Compound & Space group & System & Functional & Remark & Result & expt. \\
\hline
ordered In$_{0.25}$Ga$_{0.5}$Al$_{0.25}$Sb & Pm & - & LAK & - & calculated widest gap in the density of states around E$_{F}$ 0.302 eV; calculated electronic gap between occupied and empty levels 0.302 eV & - \\
ordered Mg$_{0.5}$Zn$_{0.5}$O & R$\bar{3}$m & neutral Mg-site vacancy (VMg), calculated in a cell of 28 atoms & LDA (VWN) & doubtful: the moment doesn't fit the electron count, so bands are partly filled on this k-mesh & calculated widest gap in the density of states around E$_{F}$ 2.735 eV; calculated electronic gap between occupied and empty levels 0.000 eV & Mg0.5Zn0.5O (alloy, P63mc): band gap 4.5 eV (film) \\
ordered PtSe$_{1.5}$Te$_{0.5}$ & - & neutral Pt-on-Te antisite defect (PtTe) in a sheet, calculated in a cell of 24 atoms & GGA-PBE & - & calculated widest gap in the density of states around E$_{F}$ 0.312 eV; calculated electronic gap between occupied and empty levels 0.312 eV & - \\
ordered In$_{0.25}$Al$_{0.75}$Sb$_{0.5}$As$_{0.5}$ & C2 & S replacing Sb (SSb), 1-in-8 replacement & PBE+D3 & - & calculated widest gap in the density of states around E$_{F}$ 0.655 eV; calculated electronic gap between occupied and empty levels 0.000 eV & - \\
YSc$_{3}$InN$_{5}$ & R3m & O replacing N (ON) (site 4 of 5), 1-in-15 replacement & vdW-DF & - & calculated widest gap in the density of states around E$_{F}$ 0.764 eV; calculated electronic gap between occupied and empty levels 0.000 eV & - \\
ordered MgSe$_{0.4}$Te$_{0.6}$ & C2/m & neutral Mg-site vacancy (VMg) (site 3 of 3), calculated in a cell of 40 atoms & PBE0 & doubtful & calculated widest gap in the density of states around E$_{F}$ 1.070 eV; total spin magnetic moment of the cell 1.995 μ_B & - \\
rock-salt RbCl & Fm-3m & neutral Rb interstitial, 32-atom cell & HSE06 & - & calculated widest gap in the density of states around E$_{F}$ 6.012 eV; calculated electronic gap between occupied and empty levels 0.000 eV; largest local spin magnetic moment μ$_{spin}$ 0.007 μ_B & undoped RbCl (NaCl type, Fm-3m): band gap 8.2 eV \\
Sb$_{2}$Se$_{3}$ & - & 2D slab & LDA & - & calculated widest gap in the density of states around E$_{F}$ 0.702 eV; calculated electronic gap between occupied and empty levels 0.702 eV & - \\
Cs$_{2}$TlFeF$_{6}$ & Fm$\bar{3}$m & - & LDA & - & calculated widest gap in the density of states around E$_{F}$ 0.210 eV & - \\
Ga$_{2}$AlP$_{3}$ & P3m1 & Cd replacing Ga (CdGa) (site 3 of 4), 1-in-12 replacement & GGA-PBEsol & - & calculated widest gap in the density of states around E$_{F}$ 1.131 eV; calculated electronic gap between occupied and empty levels 0.000 eV & - \\
CuAu-ordered In$_{0.5}$Al$_{0.5}$As & P$\bar{4}$m2 & biaxially strained by -2.4% in the (001) plane & LDA & - & calculated widest gap in the density of states around E$_{F}$ 0.674 eV; calculated electronic gap between occupied and empty levels 0.674 eV & - \\
ordered Mg$_{0.25}$Zn$_{0.75}$O & Pm$\bar{3}$m & neutral Zn-on-Mg antisite defect (ZnMg), calculated in a cell of 32 atoms & mBJ & - & calculated widest gap in the density of states around E$_{F}$ 3.085 eV; calculated electronic gap between occupied and empty levels 3.085 eV & Mg0.25Zn0.75O (alloy, P63mc): band gap 3.83 eV (film, optical absorption) \\
ordered Sn$_{0.25}$Ge$_{0.75}$Se$_{2}$ & P$\bar{4}$ & In replacing Ge (InGe) (site 1 of 2), 1-in-6 replacement & r²SCAN & - & calculated widest gap in the density of states around E$_{F}$ 1.544 eV; calculated electronic gap between occupied and empty levels 0.000 eV & - \\
beta-TaNO & - & - & AM05+U & - & calculated widest gap in the density of states around E$_{F}$ 1.851 eV; calculated electronic gap between occupied and empty levels 1.851 eV & band gap 2.5 eV (approximate value) \\
ordered Ge$_{0.25}$Si$_{0.75}$O$_{2}$ & P2/m & - & HSE06@PBE & - & calculated widest gap in the density of states around E$_{F}$ 5.900 eV; calculated electronic gap between occupied and empty levels 5.900 eV & - \\
Y3ScIn4Al4N12 & P3m1 & neutral In vacancy (site 1 of 2), 24-atom cell & HSE03 & - & calculated widest gap in the density of states around E$_{F}$ 1.815 eV; calculated electronic gap between occupied and empty levels 0.000 eV; largest local spin magnetic moment μ$_{spin}$ 0.351 μ_B & - \\
ordered In$_{0.5}$Ga$_{0.5}$N & P3m1 & +2.4% biaxial strain in the (0001) plane, indexed on the ordered cell & HSEsol & - & calculated widest gap in the density of states around E$_{F}$ 1.264 eV; calculated electronic gap between occupied and empty levels 1.264 eV & In0.5Ga0.5N (alloy, wurtzite, P63mc): band gap 1.75 eV (film, 295 K, optical absorption) \\
SiGe5N8 & Pm & neutral Ge vacancy (site 4 of 5), 28-atom cell & rSCAN & - & calculated widest gap in the density of states around E$_{F}$ 1.668 eV; calculated electronic gap between occupied and empty levels 0.000 eV & - \\
ZrOSe & P4/nmm & neutral Zr vacancy, 24-atom cell & HSE03 & - & calculated widest gap in the density of states around E$_{F}$ 1.654 eV; calculated electronic gap between occupied and empty levels 0.000 eV & - \\
Ba$_{2}$ScTaO$_{6}$ & Amm2 & Cl replacing O (ClO) (next to 2 Ta), 1-in-18 replacement & WC & - & calculated widest gap in the density of states around E$_{F}$ 1.561 eV; calculated electronic gap between occupied and empty levels 0.000 eV & undoped Ba2ScTaO6 (Fm-3m): band gap 4.66 eV (powder, diffuse reflectance) \\
InYAl$_{2}$N$_{4}$ & P$\bar{4}$2m & - & HSE06 & - & calculated widest gap in the density of states around E$_{F}$ 2.389 eV; calculated electronic gap between occupied and empty levels 2.389 eV & - \\
AgAuF4 & I4/mcm & neutral Ag vacancy, 24-atom cell & r²SCAN & doubtful: the moment doesn't fit the electron count, so bands are partly filled on this k-mesh & calculated widest gap in the density of states around E$_{F}$ 1.463 eV; calculated electronic gap between occupied and empty levels 0.000 eV & - \\
Ba3P4 & Cc & - & r2SCANh & - & calculated widest gap in the density of states around E$_{F}$ 1.185 eV; calculated electronic gap between occupied and empty levels 1.185 eV & - \\
beta-Ga$_{2}$Se$_{3}$ & - & neutral Ga-site vacancy (VGa) (site 2 of 2), calculated in a cell of 30 atoms & r²SCAN & - & calculated widest gap in the density of states around E$_{F}$ 1.238 eV; calculated electronic gap between occupied and empty levels 0.047 eV & undoped Ga2Se3 (β, Cc): band gap 2.04 eV (77 K, indirect, electroabsorption) \\